{"formula": "CuNb", "sg": "R-3m, no. 166", "xc": "DFT (LDA)", "DOS near EF (about ±0.2 eV) [states/eV per atom]": 0.825, "Fermi-surface average of vF [10⁵ m/s]": 5.494}
{"formula": "B2 AlRu", "case": "+2.4% equibiaxial strain in (001), other strain components zero", "xc": "MACE-MPA-0 (machine-learned potential)", "lowest q = 0 optical phonon frequency ν_opt (minus sign if imaginary) [cm⁻¹]": 253.3}
{"formula": "Ti8Si7Ge", "sg": "P2/m", "xc": "DFT-PBE", "calculated band gap [eV]": 0.00}
{"formula": "zinc-blende HgSe", "sg": "F-43m", "case": "-1.2% biaxial strain in the (111) plane", "xc": "MACE-MPA-0 (machine-learned potential)", "remark": "without LO-TO splitting", "highest optical phonon frequency at Γ [cm⁻¹]": 108, "lab value": "unstrained HgSe (F-43m): highest zone-centre phonon = 132 cm⁻¹ (far-infrared reflectivity)"}
{"formula": "GeO8SiSn2", "sg": "Cmmm, no. 65", "xc": "DFT-PBEsol", "remark": "without LO-TO splitting", "highest optical phonon frequency at Γ [cm⁻¹]": 801}
{"formula": "beta-N4Si3", "sg": "P6_3/m, no. 176", "case": "-0.8% axial strain in the [0001] direction", "xc": "DFT-PBE", "directionally averaged hole effective mass (harmonic mean) [m_0]": 1.070, "ΔE vs. the undeformed cell [meV/atom]": 1.081, "uniaxial normal stress (compression negative) [GPa]": -3.964}
{"formula": "SiSn", "sg": "I-4m2, no. 119", "case": "under an applied pressure of 6 GPa", "xc": "DFT-PBE", "DOS near EF (about ±0.2 eV) [states/eV per atom]": 0.386, "Fermi-surface average of vF [10⁵ m/s]": 12.72}
{"formula": "MoS2", "case": "ultrathin sheet", "xc": "PET-OMat-S (machine-learned potential)", "remark": "without LO-TO splitting", "highest optical phonon frequency at Γ [cm⁻¹]": 460}
{"formula": "AlAsGaN", "sg": "Pmm2, no. 25", "case": "+1.5% axial strain in the [100] direction", "xc": "DFT-r2SCAN", "remark": "doubtful", "DOS near EF (about ±0.2 eV) [states/eV per atom]": 0.065}
{"formula": "S5TaV", "sg": "I4mm, no. 107", "xc": "revPBE", "DOS near EF (about ±0.2 eV) [states/eV per atom]": 0.584}
{"formula": "wurtzite OZn", "case": "+1.5% (11-20) biaxial strain", "xc": "HSE06@PBE", "calculated lowest direct band-gap energy E_dir [eV]": 2.344, "lab value": "unstrained OZn (hexagonal, P63mc): band gap = 3.3 eV"}
{"formula": "CdMgSe4Zn2", "sg": "Pm, no. 6", "xc": "PET-MAD-S 1.6+D3(BJ) (machine-learned potential)", "mean atomic volume [Å3/atom]": 24.7}
{"formula": "AlGa2O6Sc", "sg": "Cm, no. 8", "xc": "DFT-PBE", "remark": "without LO-TO splitting", "highest optical phonon frequency at Γ [cm⁻¹]": 737}
{"formula": "C3Ge5Si2", "sg": "Cm, no. 8", "case": "under an applied pressure of 12 GPa", "xc": "DFT-r2SCAN", "first-shell Ge bond distance (max.) [Å]": 2.783, "ΔV/V0 [%]": -8.554}
{"formula": "AlB4InMn4", "sg": "Cmmm, no. 65", "case": "AFM, alternating (001) planes", "xc": "AM05", "total magnetic moment per atom [μB/atom]": 0.00}
{"formula": "Cd2KLaO4", "sg": "P4/mmm, no. 123", "case": "uniaxial strain ∥ [100]: +1%, transverse dimensions constant", "xc": "DFT-PBEsol", "DOS near EF (about ±0.2 eV) [states/eV per atom]": 0.091, "ΔE vs. the undeformed cell [meV/atom]": 0.735, "uniaxial normal stress (compression negative) [GPa]": 1.766}
{"formula": "rutile GeO2", "case": "-1.6% axial strain in the [100] direction", "xc": "DFT-PBE", "calculated band gap [eV]": 1.31, "lab value": "unstrained GeO2 (rutile, P42/mnm): band gap = 4.68 eV"}
{"formula": "BaCaO6Sn2", "sg": "P4/mmm, no. 123", "xc": "DFT-PBEsol", "mean atomic volume [Å3/atom]": 13.5}
{"formula": "MoS8VW2", "sg": "Pmm2, no. 25", "case": "-1.5% (010) biaxial strain", "xc": "GFN1-xTB (tight binding)", "mean atomic volume [Å3/atom]": 16.2}
{"formula": "N4NbTi2V", "sg": "Pmmm, no. 47", "case": "-2% (001) biaxial strain", "xc": "DFT-PBEsol", "remark": "doubtful", "ΔE vs. the undeformed cell [meV/atom]": 14.71}
{"formula": "Li2NbO6Ta", "sg": "R-3, no. 148", "case": "+3% (0001) biaxial strain", "xc": "DFT-PBE", "remark": "without LO-TO splitting", "highest optical phonon frequency at Γ [cm⁻¹]": 854}
{"formula": "C5Ge2Si5", "sg": "Cm, no. 8", "case": "under +2.25% shear between [010] and [100]", "xc": "r2SCAN+D3(BJ)", "nearest-neighbor distance averaged over all atoms [Å]": 1.827, "shortest Ge nearest-neighbour distance [Å]": 1.896, "first-shell Ge bond distance (max.) [Å]": 2.967}
{"formula": "Ca2GeN4Ti", "sg": "I-4, no. 82", "case": "-2% (001) biaxial strain", "xc": "DFT-PBEsol", "average electron effective mass [m_0]": 0.97}
{"formula": "GaO7PSr3", "sg": "P6_3mc, no. 186", "xc": "MACE-MPA-0 (machine-learned potential)", "E_f [eV atom⁻¹]": -2.71}